[r²SCAN] K2LiZn3F12 (space group R-3m): volume = 14.1 Å³/atom
[r2SCAN shifted to the HSE06 gap] KPbPdF6 (space group Imma): onset of direct absorption at 1 per μm = 3.25 eV, calculated onset above band gap = 0.17 eV, onset of direct absorption at 10 per μm = 3.28 eV, direct absorption at 589 nm = 0.00 per μm, efficiency of an ideal solar cell 0.5 μm thick by direct absorption = 2.4 %
[r2SCAN+rVV10] Au2SrTe2 (space group P-3m1): states at the Fermi level per eV per atom of its element (Sr 4d) = 0.006, states at the Fermi level per eV per atom of its element (Au 5d) = 0.019, states at the Fermi level per eV per atom of its element (Te 5s) = 0.003, states at the Fermi level per eV per atom of its element (Te 5p) = 0.050
[r2SCAN+rVV10] SnInNaCl4 (space group P2_1/m): mean Bader charge (Na) = 0.88 e, mean Bader charge (In) = 0.78 e, mean Bader charge (Sn) = 1.25 e, mean Bader charge (Cl) = -0.73 e
[r²SCAN] ZnSrGe (space group P6_3/mmc): absorption of a small sphere in water (400 to 700 nm) = 15 μm²/μm³, absorption of a small sphere in water (700 to 1350 nm) = 3.3 μm²/μm³
[r2SCAN shifted to the HSE06 gap] Pt2BaS3 (space group P4_12_12): refractive index at long wavelengths = 2.85, electronic permittivity = 8.14, refractive index at 589 nm = 3.19, birefringence at long wavelengths = 0.053, birefringence at 589 nm = 0.070, onset of direct absorption at 1 per μm = 2.49 eV
[r2SCAN shifted to the HSE06 gap] Na3Ta3WN8 (space group R-3m): refractive index at 589 nm (across c) = 4.00, refractive index at 589 nm (along c) = 2.52
[r2SCAN+U] V2O5P (space group I4_1/amd): magnetisation = 0.65 T, spin polarisation at Fermi level = 100 %; vs expt.: VP0.5O2.5 (alloy, C2/c): saturation moment per atom 0.0775 μB (2 K, magnetisation)
[r²SCAN] AuY3O6 (space group P-1): gap slope with pressure = 20.8 meV/GPa, calculated gap slope with log volume = -3.11 eV, calculated least direct gap slope with log volume = -2.43 eV, hydrostatic bulk modulus = 150 GPa
[HSE] RbNaZrCl6 (space group P-31c): calculated least direct gap = 5.21 eV, calculated band gap with spin-orbit coupling = 5.17 eV
[r2SCAN+rVV10] SeOF2 (space group Pca2_1): field gradient Vzz (Se) = -45.3 ×10²¹ V/m², field gradient's asymmetry (Se) = 0.26, field gradient Vzz (O) = 12.6 ×10²¹ V/m², field gradient's asymmetry (O) = 0.11, quadrupole coupling size (O) = 7.82 MHz, highest NQR line (O) = 2.34 MHz
[r²SCAN] MgPoO3 (space group Pnma): electron mass (along b) = 0.51 m_e, electron mass (along c) = 0.53 m_e, electron mass (along a) = 1.5 m_e
[HSE] MnV2Br6 (space group C2/m): calculated band gap = 3.58 eV
[r²SCAN] Tc3Ta5 (space group P4/mmm): absorption of a small sphere in water (400 to 700 nm) = 7.5 μm²/μm³, absorption of a small sphere in water (700 to 1350 nm) = 4.2 μm²/μm³
[r2SCAN+U] Tl2InPuBr6 (space group P21/c): magnetisation = 0.16 T
[r²SCAN] Mn3W4 (space group P6/mmm): mean Bader basin volume (W) = 16.5 Å³, mean Bader basin volume (Mn) = 11.3 Å³